Compound  Space group  Case  Functional  Remark  Result  experimental value
S1 Se1 W1  R3m  -  PBE+D3(BJ)  -  volume 18.5 Å³/atom  -
NbCoAl10  R-3  -  PET-OMat-S (machine-learned potential)  -  bulk modulus 101 GPa  -
NaOH  P21/m  -  GW (G0W0 from PBEsol)  -  theoretical band gap 6.26 eV  -
Ge2 Hf1 O8 Si1  Pm  -  MACE-MPA-0 (machine-learned potential)  -  volume 9.9 Å³/atom  -
Mo2 S5 Se3 W2  P3m1  -  PBE+D3(BJ)  -  theoretical smallest direct gap 1.113 eV  -
B3 Ga1 N6 Sc2  Cm  -  PET-MAD-S 1.6+D3(BJ) (machine-learned potential)  -  volume 10.0 Å³/atom  -
C40 moly disilicide  -  -  WC  doubtful: the gap is so narrow that the bands may be crossed or inverted  theoretical smallest direct gap 0.507 eV  -
thortveitite-type In2Ge2O7  C2/m  +2.4% uniaxial strain along [001], other dimensions held  HSEsol  -  theoretical smallest direct gap 3.499 eV  unstrained In2Ge2O7 (C2/m): band gap 4.43 eV
theta-TaN  P-6m2  -  MS2  -  energy of formation -1.21 eV/atom  TaN (hexagonal): formation enthalpy -251 kJ/mol (298 K)
Ag1 Al1 La2  P4/mmm  pressure: 6 GPa  PBE  doubtful: the average over energy may be far from the value at the Fermi level itself, and can even change the other way  density of states within about 0.2 eV of the Fermi level 0.839 states/eV per atom  -
ordered Ge<sub>1.5</sub>Si<sub>1.5</sub>N<sub>4</sub>  P31c  +3% biaxial strain parallel to (0001)  r2SCAN  -  volume 11.8 Å³/atom  -
rhombohedral tungsten(IV) sulfide  -  [0001] axis strained uniaxially by +2%  r2SCAN+D3(BJ)  -  hole mass (harmonic mean over directions) 0.692 m_e; energy relative to the unstrained cell 0.972 meV/atom; uniaxial stress, positive in tension 0.815 GPa  WS2 (single-layer 2H, P63/mmc): hole mass 0.45 m_e (monolayer, doped, 85 K, ARPES)
BaSrTi<sub>2</sub>O<sub>6</sub> (BST 50/50)  P4/mmm  +1.5% biaxial strain parallel to (001), zero out-of-plane strain  LDA  -  mean distance to the nearest neighbour 2.131 Å; shortest distance from Sr to its first shell of neighbours 2.760 Å; longest distance from Sr to its first shell of neighbours 2.806 Å  -
antifluorite dimagnesium germanide  -  -  PET-OMat-S (machine-learned potential)  -  volume 22.0 Å³/atom  -
MgCr<sub>2</sub>O<sub>4</sub> (magnesium chromite)  I4<sub>1</sub>/amd  -  LDA  -  mean electron mass 0.86 m_e  -
FeCo2Ni  P-6m2  -  SevenNet-l3i5 (machine-learned potential)  -  elastic constant C44 90.65 GPa; Poisson's ratio (Hill average) 0.386; longitudinal speed of sound in a polycrystal 7.957 km/s; transverse speed of sound in a polycrystal 3.427 km/s; elastic Debye temperature 523.5 K  -
C2 N4 Ti3 V3  C2/m  -2.4% biaxial strain parallel to (001)  PBE  -  volume 9.0 Å³/atom  -
C5 Si3 Ta2  I-4m2  +0.8% biaxial strain parallel to (001)  PET-OMAD-S (machine-learned potential)  -  volume 11.9 Å³/atom  -
Cd6 S5 Se1  Cm  -  RPBE  -  volume 27.9 Å³/atom  -
Ga2 Te5 Zn2  P-3m1  -  PBE+D3(BJ)  -  volume 24.4 Å³/atom  -
Ge1 Ir1 Ni1 Si1  P2<sub>1</sub>/m  -  PBEsol  doubtful: it includes the strain energy of another functional's geometry  energy of formation -0.51 eV/atom  -
B2 Hf1 V1  Pmn2<sub>1</sub>  [001]–[010] shear strain: +2.25%  LDA  -  density of states within about 0.2 eV of the Fermi level 0.414 states/eV per atom  -
Be1 F4 Pb1  Pnma  -  LDA  doubtful  hole mass (harmonic mean over directions) 2.193 m_e  -
Mg2CrSeO8  Amm2  on the lattice of Mg2CrWO8  SCAN  -  theoretical band gap 2.82 eV  -